## dysprosium tantalum oxide DyTa₇O₁₉ (P6̄c2, no. 188)
r2SCAN shifted to the HSE06 gap results
refractive index at long wavelengths: 2.15
electronic permittivity: 4.63
refractive index at 589 nm: 2.21
birefringence at long wavelengths: 0.060
birefringence at 589 nm: 0.071
Abbe number: 30

## CaB3O4(OH)3 (P21/c)
r2SCAN results
elastic constant (C44): 49.3 GPa
elastic constant (C55): 55.5 GPa
elastic constant (C66): 40.1 GPa
elastic constant (C15): -36.4 GPa
elastic constant (C25): 16.2 GPa
elastic constant (C35): -22.0 GPa

## V₂Ni₃Rh₃ intermetallic (Pmmm, no. 47)
r2SCAN with spin–orbit coupling results
orbital moments (spins along b, V): -0.014 μB
orbital moments (spins along c, V): -0.007 μB

## SrY4In5 (P4/mmm)
r2SCAN results
shear modulus: 21.1 GPa
Young's modulus: 55.8 GPa
Poisson ratio: 0.32
density: 6.08 g/cm³
hydrostatic bulk modulus: 52.3 GPa
universal anisotropy index: 5.8

## MnPdCu₂ intermetallic (P4/mmm, no. 123)
r2SCAN results
interband ε2 (0.5 eV): 66
interband ε2 (0.75 eV): 30
interband ε2 (1 eV): 26
interband ε2 (1.25 eV): 32
interband ε2 (1.5 eV): 25
interband ε2 (2 eV): 22

## Ca₄Rh₂Zn₃ intermetallic (C2/m, no. 12)
r2SCAN results
permittivity at 633 nm (ε1): -5.1
permittivity at 633 nm (ε2): 11

## calcium cobalt germanide CaCo₆Ge₆ (Immm, no. 71)
r2SCAN results
states at the Fermi level per eV per atom of its element (Ca 3d): 0.17
states at the Fermi level per eV per atom of its element (Co 3d): 0.67
states at the Fermi level per eV per atom of its element (Ge 4s): 0.023
states at the Fermi level per eV per atom of its element (Ge 4p): 0.16

## rubidium yttrium neptunium selenide Rb₂Y₂NpSe₆ (C2/m, no. 12)
r2SCAN+rVV10 results
bulk modulus: 32 GPa

## zirconium titanium nitride Zr₂TiN (Immm, no. 71)
r2SCAN results
nearest neighbours (Ti–N): 2.04 Å
nearest neighbours (Zr–N): 2.26 Å

## CaPb₂As₂O₆ (C2/m, no. 12)
r2SCAN results
electron mass (at 10° from c): 0.38 m_e
electron mass (along b): 0.66 m_e
electron mass (at 10° from the normal to the bc plane): 1.3 m_e

## Ba₃Ge₂B₆O₁₆ (P1̄, no. 2)
r2SCAN results
bulk modulus: 80 GPa

## molybdenum aluminum silicide Mo₃Al₂Si₄ (C2, no. 5)
r2SCAN results
electrons per atom (filled shells, Mo 4d): 5.6
band centre from the Fermi level (filled shells, Mo 4d): -2.54 eV
electrons per atom (filled shells, Al 3p): 2.1
band centre from the Fermi level (filled shells, Al 3p): -4.31 eV
electrons per atom (filled shells, Si 3p): 2.7
band centre from the Fermi level (filled shells, Si 3p): -4.17 eV

## Dy₃CuSiS₇ (P6₃, no. 173)
r2SCAN results
remark: 4f levels left out
gap slope with pressure: -29.3 meV/GPa
calculated gap slope with log volume: 2.20 eV
calculated least direct gap slope with log volume: 1.70 eV
hydrostatic bulk modulus: 75.1 GPa

## Ba₂Mg₃Zn₂ intermetallic (C2/m, no. 12)
r2SCAN results
mean Bader charge (Ba): 1.02 e
mean Bader charge (Mg): 0.78 e
mean Bader charge (Zn): -2.18 e

## Y₄SbSe₃ (I4/mmm, no. 139)
r2SCAN+rVV10 results
volume: 25.2 Å³/atom

## barium bismuth tin oxide Ba₃BiSn₂O₉ (P3̄m1, no. 164)
r2SCAN results
energy of formation: -2.28 eV/atom

## neodymium scandium oxide Nd₃ScO₆ (R3̄, no. 148)
HSE06 results
remark: 4f levels left out
calculated band gap: 5.78 eV

## CaNbIr intermetallic (P4/nmm, no. 129)
r2SCAN results
energy of formation: -0.46 eV/atom

## SnSiO3 (P2/c)
HSE06 results
calculated band gap: 3.45 eV

## RuIr5 (Cmmm), 193Ir Mössbauer spectrum
r2SCAN results
mean isomer shift against Ir metal: 0.27 mm/s

## Nb₃Ga₂ intermetallic (P4/mbm, no. 127)
r2SCAN results
volume: 16.7 Å³/atom
experiment: volume = 16.77 Å³/atom (diffraction)

## BaSc2Bi2 (I4/mmm)
r2SCAN+rVV10 results
volume: 32.5 Å³/atom

## RuPt₅ intermetallic (P4/mmm, no. 123)
r2SCAN results
plasma frequency: 6.59 eV
rms Fermi velocity: 4.33 ×10⁵ m/s
resistivity times mean free path: 5.59 ×10⁻¹⁶ Ω m²
lowest plasma frequency: 5.50 eV
highest plasma frequency: 7.07 eV
resistivity times mean free path along best axis: 4.81 ×10⁻¹⁶ Ω m²

## mercury nickel fluoride Hg₄NiF₁₀ (C2/m, no. 12)
r2SCAN+U shifted to the HSE06 gap results
calculated onset above band gap: 0.97 eV
onset of direct absorption at 10 per μm: 4.52 eV
direct absorption at 589 nm: 0.00 per μm
efficiency of an ideal solar cell 0.5 μm thick by direct absorption: 3.5 %